According to PBEsol, F3 Ni1 [Pm$\bar{3}$m] (on the lattice of TiF3) has a polycrystalline transverse sound velocity of 3.477 km s⁻¹ and an elastic-constant Debye temperature T$_{D}$ of 456.8 K.

At the GLLB-SC level, Bi2 Te3 [P$\bar{3}$m1] (+2% biaxial strain in the (0001) plane, other dimensions held) shows a m$_{e}$* of 0.15 m₀. In experiments on unstrained Bi2 Te3 (tetradymite, R-3m), the electron mass is 0.58 m_e (density-of-states).

According to PBEsol, Sr2Cr2O5 [Pmmm] (on the lattice of Sr2Ti2O5) has a mean NN distance of 2.083 Å and an average Cr-site bond length (first coordination sphere) of 1.952 Å.

At the HSE06 level, MgGe6 [Cmcm] (on the lattice of NaGe6) shows a D(E) averaged from about 0.4 eV below to about 0.4 eV above E$_{F}$ of 0.262 states/eV per atom.

At the PBEsol level, Mn3FeCo4 [I4/mmm] (remark: doubtful) shows a bulk modulus B of 219 GPa.

According to r2SCAN, Cd3HgZn4Se8 [R3m] has a directionally averaged hole effective mass (harmonic mean) of 0.301 m₀.

At the GW (G₀W₀@r²SCAN) level, monoclinic MgWO$_{4}$ shows a calculated E$_{gap}$ of 5.4 eV. Experiment gives MgWO4 (P2/c) a band gap of 4.06 eV (wolframite, monoclinic).

At the HSE06 level, Ca2 Lu1 O8 Y3 [Cm] shows a calculated E$_{gap}$ of 4.7 eV.

According to SevenNet-0 (machine-learned potential), Ir3 Ru4 [Imm2] has a lowest zone-centre optic mode frequency (negative when imaginary) of -73.84 1/cm.

At the PET-OMat-S+D3(BJ) (machine-learned potential) level, TiSn2PtSe8 [P2/m] (remark: doubtful: it relaxed to a cell whose proportions differ from the given one's by over 8%) shows an average volume per atom of 23 Å³/atom.

At the r2SCAN level, NbVRu3Si2 [R3m] (+2% biaxial strain in the (0001) plane) shows a lattice strain Δd/d$_{0}$ of the (0001) planes of -1.579 %.

At the HSE12s level, MgAg2ZrSe4 [I-4] (on the lattice of MgAg2TiSe4) shows a m$_{e}$* of 0.68 m₀.